Q: What does r2SCAN+rVV10 give for Ag₂MgSiO₄ [I4̄]?
A: The mean atomic volume is 12.8 A^3/atom.

Q: What does r²SCAN give for NiAs-type iron monoantimonide?
A: The mean atomic volume is 18.5 A^3/atom.

Q: What does HSE06+D3 give for AuAsS [P2₁/m]?
A: The mean atomic volume is 21.4 A^3/atom.

Q: What does r²SCAN give for Mg₂RuSn [F4̄3m]?
A: The mean atomic volume is 17.4 A^3/atom.

Task: estimate the r²SCAN result for TaRuSi [Ima2].
Answer: mean atomic volume 14.5 A^3/atom

Task: estimate the r²SCAN result for Pt₇Cu [Fm3̄m].
Answer: mean atomic volume 14.9 A^3/atom
Experimentally, it has a volume of 14.77 Å³/atom (diffraction).

Task: estimate the r²SCAN result for Pb2HfZrO6 [Cm].
Answer: mean atomic volume 14.5 A^3/atom

Q: What does HSE06 give for Y4C2F [R3m]?
A: The mean atomic volume is 20.3 A^3/atom.

Task: estimate the r2SCAN+U result for Ca2MnWO6 [P21/c].
Answer: mean atomic volume 12.0 A^3/atom

Q: What does r²SCAN give for Hf4InC3 [P63/mmc]?
A: The mean atomic volume is 15.1 A^3/atom.

Q: What does r2SCAN+rVV10 give for Ac3SnSe2 [P-3m1]?
A: The mean atomic volume is 34.4 A^3/atom.

Q: What does r²SCAN give for ordered CuInTe₀.₅S₁.₅ [C2]?
A: The mean atomic volume is 23.2 A^3/atom.

Task: estimate the r2SCAN+rVV10 result for YBiTe [Pnma].
Answer: mean atomic volume 29.6 A^3/atom

Q: What does r²SCAN give for Ca₂CuSi [R3m]?
A: The mean atomic volume is 27.3 A^3/atom.

Task: estimate the r²SCAN result for Hf2CuAl3 [R-3m].
Answer: mean atomic volume 16.4 A^3/atom

Task: estimate the r²SCAN result for calcium bismuth tantalate [Cmc2₁].
Answer: mean atomic volume 13.4 A^3/atom
When it is measured, the volume is 13.21 Å³/atom (diffraction).